Ga2S3 [R-3c]; PET-OMat-S (machine-learned potential); average volume per atom: 19 A^3/atom; vs experiment: Ga2S3 (Cc): volume 21.34 Å³/atom (294 K, diffraction)
orthorhombic CoFe [Cmmm], at 6 GPa; PBEsol; average volume per atom: 11 A^3/atom; vs experiment: CoFe (Pm-3m) at ambient pressure: volume 11.66 Å³/atom (diffraction)
cubic Sr2HfFeO6 [Fm-3m], -0.8% biaxial strain in the (001) plane; r²SCAN; average volume per atom: 12 A^3/atom
cubic MgHgTe2 [Fd-3m]; r²SCAN; average volume per atom: 28 A^3/atom
rhombohedral InAl3As4 [R3m], +1.6% biaxial strain in the (0001) plane; SevenNet-l3i5 (machine-learned potential); average volume per atom: 26 A^3/atom
tetragonal BaPtSi3 [I4mm]; RPBE; average volume per atom: 20 A^3/atom
monoclinic Zr5CN4 [C2/m]; r²SCAN; average volume per atom: 12 A^3/atom
WSTe [Pm], -3% uniaxial strain along [010]; r2SCAN+D3(BJ); average volume per atom: 22 A^3/atom
hexagonal Ti2V2AlN3 [P6_3mc], at 4 GPa; PBE; average volume per atom: 11 A^3/atom
Ni6HgSn [R-3m]; SevenNet-l3i5 (machine-learned potential); average volume per atom: 13 A^3/atom
rhombohedral HfZr4O10 [R-3m], at 20 GPa; r²SCAN; average volume per atom: 10 A^3/atom
tetragonal AuIn3 [P4/mmm]; PBE; average volume per atom: 25 A^3/atom
L12 MgAg3 [Pm-3m]; CHGNet 0.3.0 (machine-learned potential); average volume per atom: 18 A^3/atom; vs experiment: volume 17.34 Å³/atom (diffraction)
orthorhombic HfSnO4 [Cmmm]; PET-MAD-S 1.6 (machine-learned potential); average volume per atom: 12 A^3/atom
L1₁-ordered PtCu, -1% biaxial strain in the (0001) plane; EAM (force field); average volume per atom: 13 A^3/atom
RhHgPb4 [I422]; revTPSS; average volume per atom: 24 A^3/atom
orthorhombic Au3Cu4 [Imm2], -1% biaxial strain in the (001) plane; EAM (force field) (remark: doubtful: it relaxed to a cell whose proportions differ from the given one's by over 8%); average volume per atom: 14 A^3/atom
Gd2O2S [I4/mmm]; MACE-MPA-0+D3(BJ) (machine-learned potential); average volume per atom: 17 A^3/atom; vs experiment: Gd2O2S (P-3m1): volume 17.12 Å³/atom (diffraction)
triclinic InGaAl2Sb4 [P1], P1 order with 54% unlike pairs; r²SCAN; average volume per atom: 31 A^3/atom
rhombohedral ZnHfP2 [R3m], at 2 GPa; PBE; average volume per atom: 22 A^3/atom
D022 VNi3 [I4/mmm], at 4.5 GPa; LDA; average volume per atom: 10 A^3/atom; vs experiment: VNi3 (I4/mmm) at ambient pressure: volume 11.31 Å³/atom (diffraction)
rhombohedral Li7TaO6 [R3]; PET-MAD-S 1.6 (machine-learned potential); average volume per atom: 9 A^3/atom
monoclinic cuprous tetrachloroaluminate [P2/m], +2.4% uniaxial strain along [100]; PET-OMat-S+D3(BJ) (machine-learned potential); average volume per atom: 21 A^3/atom; vs experiment: unstrained CuAlCl4 (Pna21): volume 25.06 Å³/atom (293 K, diffraction)
AuAlH4 [Cmmm]; rev-vdW-DF2; average volume per atom: 11 A^3/atom
monoclinic TiTaC2 [C2/m], +1.5% uniaxial strain along [001]; PET-OMAD-S (machine-learned potential); average volume per atom: 11 A^3/atom
trigonal WMoN2 [P3m1]; r²SCAN; average volume per atom: 10 A^3/atom
trigonal Ta2W2MoN5 [P3m1], +2.4% biaxial strain in the (0001) plane; PBEsol; average volume per atom: 11 A^3/atom
Ag2Cd [I4/mmm]; PBEsol; average volume per atom: 18 A^3/atom
NbMoN2 [P-6m2]; LAK; average volume per atom: 11 A^3/atom
delta-molybdenum mononitride [P6_3mc], at 10 GPa, started as P63mc; PBE; average volume per atom: 10 A^3/atom; vs experiment: MoN (P63mc) at ambient pressure: volume 10.01 Å³/atom (diffraction)
B1 zinc monoxide; r²SCAN; average volume per atom: 10 A^3/atom; vs experiment: ZnO (P63mc): volume 11.90 Å³/atom (293 K, diffraction)
orthorhombic CdHg2ZnTe4 [Pmm2]; PBEsol; average volume per atom: 33 A^3/atom